First-principles data

[MN12-SX] C12H8N2Te4 in P-1, at 1 GPa: calculated band gap = 0.00 eV
[DFT-PBEsol] Nb2C3 in Cmcm: near-Fermi-level density of states (DOS, window half-width ≈ 0.2 eV) = 0.327 states/eV per atom
[DFT (r2SCAN)] Al5P2As3 in I-4m2: mean atomic volume = 21.9 A^3/atom
[r2SCAN+D3(BJ)] C12H4N4S3 in Pna21, at 3 GPa: distance from S to its farthest first-shell neighbor = 1.721 Å, volume change = -13.00 %
[DFT (LDA)] carbon dioxide (CO2) in P42/mnm (remark: without LO-TO splitting): maximum zone-center phonon frequency (no LO-TO splitting) = 2386 1/cm [observed: CO2 (alpha-CO2 (cubic), Pa-3): highest zone-centre phonon = 2344 cm⁻¹ (film, 65 K, infrared transmission spectroscopy)]
[DFT (r2SCAN)] LaNi2C4 in I41/amd: near-Fermi-level density of states (DOS, window half-width ≈ 0.4 eV) = 0.346 states/eV per atom
[DFT-PBEsol] SmB5C in P4mm, -0.5% equibiaxial strain in (001): near-Fermi-level density of states (DOS, window half-width ≈ 0.2 eV) = 1.385 states/eV per atom, spin polarization ratio near the Fermi energy = 91.36 %, largest atomic spin magnetic moment = 5.498 μ_B, E(ε) − E(0) = 0.774 meV/atom, average in-plane stress (tensile positive) = -2.495 GPa
[MACE-MPA-0 (machine-learned potential)] CdH12TeO9 in R3: second-order elastic constant C44 = 11.14 GPa, Voigt-Reuss-Hill Poisson ratio ν_VRH = 0.273, longitudinal sound speed in the polycrystalline material = 4.089 km/s, S-wave velocity of the polycrystalline material = 2.285 km/s, θD from the mean sound velocity = 353.7 K